First-principles data

When Ag3In3SnSb (#6) is calculated with DFT-LDA, the density of electronic states g(E) within roughly 0.2 eV on either side of the Fermi level is 0.349 states/eV per atom.
We ran DFT (PBE) on MnPdPtCo (P4mm) (remark: without LO-TO splitting) and found that its highest Γ-point phonon frequency is 230 cm⁻¹.
When PtGe (#194) is calculated with MS2 (remark: doubtful: it includes the strain energy of another functional's geometry), the formation energy from the elements is -0.4 eV per atom. When PtGe (Pnma) is measured, the formation enthalpy is -91 kJ/mol (by direct synthesis calorimetry).
When MgS (#186) (12 GPa) is calculated with DFT (PBEsol), the calculated minimum vertical band gap is 3.990 eV.
We ran r2SCAN meta-GGA on RuNbO4 (#119) and found that its formation energy from the elements is -1.9 eV per atom.
When Li3V3NbO8 (R-3m) is calculated with PBE+U (remark: not the ground state), the net magnetic moment μ is 0.5 Bohr magnetons per atom.
We ran GFN1-xTB (tight binding) on SnSi2 (P-3m1) and found that its Voigt–Reuss–Hill shear modulus is 28.76 GPa, its Young's modulus E in the Hill approximation is 75.51 GPa, its c11 is 105.5 GPa, its c12 is 44.56 GPa, its c13 is 43.29 GPa and its c33 is 133.9 GPa.
We ran r2SCAN meta-GGA on rock-salt HfN (#225) and found that its density of electronic states g(E) within roughly 0.2 eV on either side of the Fermi level is 0.295 states/eV per atom, its mean magnitude of the group velocity on the Fermi surface is 11.21 10⁵ m/s, its Voigt–Reuss–Hill shear modulus is 168.2 GPa, its Young's modulus E in the Hill approximation is 423.4 GPa, its c11 is 630.8 GPa and its c12 is 123.0 GPa. Experiment gives it a shear modulus of 202 GPa (cubic), a Young's modulus of 530 GPa (fcc), a C11 of 679 GPa (rock salt) and a C12 of 119 GPa (rock salt).
When Mo2VN3 (#174) is calculated with optB88-vdW (remark: doubtful: it includes the strain energy of another functional's geometry), the formation energy from the elements is -0.9 eV per atom.
We ran rev-vdW-DF2 on Ti2PtS4Se2 (#164) and found that its mass density is 5.347 g/cm3, its mean nearest-neighbour (NN) spacing is 2.444 Å, its a-axis length is 3.494 Å, its lattice parameter c is 16.95 Å and its ⟨d⟩ from the Ti site to its 6 NNs is 2.500 Å.
When Hg2SSe (#115) is calculated with AM05, the B0 is 52 GPa.
When Pb4SeTe3 (#123) is calculated with DFT (PBEsol), the V/N is 32 Å3/atom.
When SiO2 (Ima2) (at 8 GPa) is calculated with DFT (PBEsol), the mass density is 2.682 g/cm3, the mean nearest-neighbour (NN) spacing is 1.612 Å, the shortest bond length from O to its first coordination sphere is 1.606 Å, the longest O–neighbour distance in the first coordination sphere is 1.625 Å and the relative volume variation is -31.89 %. Measurements on SiO2 (phase not stated) at ambient pressure find a density of 2.66 g/cm³ (specific gravity).
We ran revPBE on a nanosheet of WMoS4 and found that its ionization energy is 5.7 eV.
We ran LDA+U on Li2O (Pn-3m) (remark: without LO-TO splitting) and found that its highest Γ-point phonon frequency is 782 cm⁻¹. Experiment gives Li2O (antifluorite, Fm-3m) a highest zone-centre phonon of 520 cm⁻¹ (powder, Raman spectroscopy).
When SnSiSSe3 (#156) is calculated with PET-MAD-S 1.6+D3(BJ) (machine-learned potential), the Voigt–Reuss–Hill shear modulus is 20.25 GPa, the Young's modulus E in the Hill approximation is 51.38 GPa, the c11 is 122.5 GPa, the c12 is 49.75 GPa, the c13 is 10.41 GPa and the c33 is 32.51 GPa.
When ZnIn (Pmma) (on the lattice of MgZn) is calculated with CHGNet 0.3.0 (machine-learned potential), the lowest optical-branch frequency at the BZ center (negative for an imaginary mode) is -36.25 cm⁻¹.
We ran DFT (PBE) on BaSrHf2O6 (#123) and found that its formation energy from the elements is -3.4 eV per atom.
We ran HSE06@PBE on anatase-type SnO2 (9 GPa) and found that its calculated electronic band gap is 3.8 eV. As measured, SnO2 (rutile, P42/mnm) at ambient pressure has a band gap of 3.5 eV.
When Si5Ge2Sn3 (Cm) (+2% biaxial strain in the (001) plane) is calculated with DFT (PBEsol), the a-axis length is 21.84 Å, the lattice constant b is 4.160 Å, the lattice parameter c is 5.669 Å, the mass density is 4.297 g/cm3, the mean nearest-neighbour (NN) spacing is 2.468 Å and the shortest bond length from Sn to its first coordination sphere is 2.575 Å.
When Au4SnSb (#146) (4 GPa) is calculated with r2SCAN meta-GGA, the a-axis length is 5.502 Å, the lattice parameter c is 13.76 Å, the mass density is 14.20 g/cm3, the mean nearest-neighbour (NN) spacing is 2.836 Å, the shortest bond length from Sb to its first coordination sphere is 2.839 Å and the longest Sb–neighbour distance in the first coordination sphere is 3.600 Å.
When InAlSb2 (#115) (8 GPa) is calculated with DFT-LDA, the a-axis length is 4.266 Å, the lattice parameter c is 5.984 Å, the mass density is 5.875 g/cm3, the mean nearest-neighbour (NN) spacing is 2.577 Å, the shortest bond length from Al to its first coordination sphere is 2.548 Å and the longest Al–neighbour distance in the first coordination sphere is 2.548 Å.
When NbSnSSe3 (P3m1) is calculated with SevenNet-l3i5 (machine-learned potential) (remark: doubtful: it includes the strain energy of another functional's geometry), the formation energy from the elements is -0.5 eV per atom.
We ran r2SCAN meta-GGA on GaYN2 (#156) and found that its formation energy from the elements is -1.0 eV per atom.
We ran GW (G0W0@PBE) on GaAlN2 (#187) and found that its calculated minimum vertical band gap is 2.957 eV.
When wurtzite SnC (P63mc) is calculated with optB88-vdW, the V/N is 17 Å3/atom.
When L10 NiFe (P4/mmm) (at 6 GPa) is calculated with DFT (PBE), the net magnetic moment μ is 1.6 Bohr magnetons per atom. As measured, Fe0.5Ni0.5 (alloy, Fm-3m) at ambient pressure has a saturation moment per atom of 1.56 μB (single crystal, 300 K, disordered, volume magnetization).
When Ba3Ge2 (#96) is calculated with DFT (PBEsol), the calculated electronic band gap is 0.4 eV.
We ran DFT (PBEsol) on a nanosheet of TaS2 (biaxial strain ε∥ = +1%) and found that its mean nearest-neighbour (NN) spacing is 2.470 Å, its separation of the outermost nuclei along the surface normal is 3.099 Å, its shortest bond length from S to its first coordination sphere is 2.470 Å and its longest S–neighbour distance in the first coordination sphere is 2.470 Å.
We ran PBE0@PBE on SiGe (#12) and found that its calculated electronic band gap is 1.7 eV. As measured, Si0.5Ge0.5 (alloy, amorphous) has an optical gap of 1.45 eV (film, hydrogenated a-Si,Ge:H, about 50 at.% Ge, glow discharge, Tauc plot).
We ran B3LYP on ZrSiO4 (#216) ((110)-plane biaxial strain: -1%) and found that its calculated electronic band gap is 6.7 eV. Experiment gives unstrained ZrSiO4 (I41/amd) a band gap of 7.1 eV (estimate from synchrotron-excited luminescence spectra).
When TeMoO6 (Amm2) (at 6 GPa) is calculated with PET-OMat-S (machine-learned potential), the V/N is 14 Å3/atom.